Simulation summary

Task: estimate the SCAN+rVV10 result for TaNi7 (C2/m, No. 12) (no spin).
Answer: D(E) averaged from about 0.4 eV below to about 0.4 eV above E_F 1.340 states/eV per atom

Task: estimate the r²SCAN+SOC result for BaMoV2O8 (P-3m1, No. 164).
Answer: net magnetic moment μ 0.2 Bohr magnetons per atom

Q: What does PET-OMat-S (machine-learned potential) give for CsCuBr3 (I4/mmm, No. 139)?
A: The C44 is 6.06 GPa, the Poisson's ratio ν_H in the Hill approximation is 0.312, the longitudinal sound velocity v_l (polycrystalline) is 1.950 km/s, the transverse elastic wave velocity in the polycrystal is 1.019 km/s and the Debye temperature from elastic wave velocities is 105.8 K.

Task: estimate the BLYP result for TaCu (Pm-3m, No. 221).
Answer: enthalpy of formation 0.2 eV atom⁻¹

Q: What does DFT (PBEsol) give for Ba3PtPd8 (R-3m) (on the lattice of Ca3PtPd8)?
A: The D(E) averaged from about 0.4 eV below to about 0.4 eV above E_F is 0.572 states/eV per atom, the isotropic shear modulus μ (Hill approximation) is 52.55 GPa, the E_Hill is 143.0 GPa, the C11 is 243.4 GPa, the C12 is 144.1 GPa and the C13 is 127.5 GPa.

Q: What does vdW-DF3-opt1 give for Y3As2 (R-3m, No. 166)?
A: The D(E) averaged from about 0.2 eV below to about 0.2 eV above E_F is 0.811 states/eV per atom.

Task: estimate the DFT (PBEsol) result for TaAl5 (R32, No. 155).
Answer: mean atomic volume 16 Å3/atom

Task: estimate the SCAN result for MgPd5Al4 (P4/mmm).
Answer: D(E) averaged from about 0.2 eV below to about 0.2 eV above E_F 0.326 states/eV per atom

Task: estimate the SevenNet-l3i5 (machine-learned potential) result for YLu3Cu4C4 (Amm2, No. 38).
Answer: mean atomic volume 15 Å3/atom

Q: What does r2SCAN meta-GGA give for Y4Ir7Pb6 (Im-3m, No. 229)?
A: The D(E) averaged from about 0.4 eV below to about 0.4 eV above E_F is 0.376 states/eV per atom.

Q: What does DFT (PBEsol) give for TeS (P1) (at 1.5 GPa) (remark: doubtful)?
A: The distance from sulfur to the closest atom in its first coordination shell is 2.102 angstrom.

Q: What does r²SCAN+rVV10 give for LaAg3Al2 (P6/mmm)?
A: The computed energy gap is 0.0 eV.

Q: What does HSE06 hybrid DFT give for U3O8 (P-31m, No. 162)?
A: The maximum local spin moment is 0.908 Bohr magnetons.

Task: estimate the SevenNet-0 (machine-learned potential) result for Ag2HgPbSe4 (Pmn21) (remark: without LO-TO splitting).
Answer: highest optical phonon frequency at Γ 160 cm-1

Task: estimate the r²SCAN+D3(BJ) result for D03 Cu3Sn.
Answer: computed energy gap 0.0 eV
Measurements on Cu3Sn (Cmcm) find a band gap of 0 eV (metallic, no gap).

Task: estimate the DFT (PBEsol) result for Cs4MgCdPb2 (C2/m, No. 12) (remark: doubtful: the gap is so narrow that the bands may be inverted).
Answer: effective mass of electrons 0.18 m_e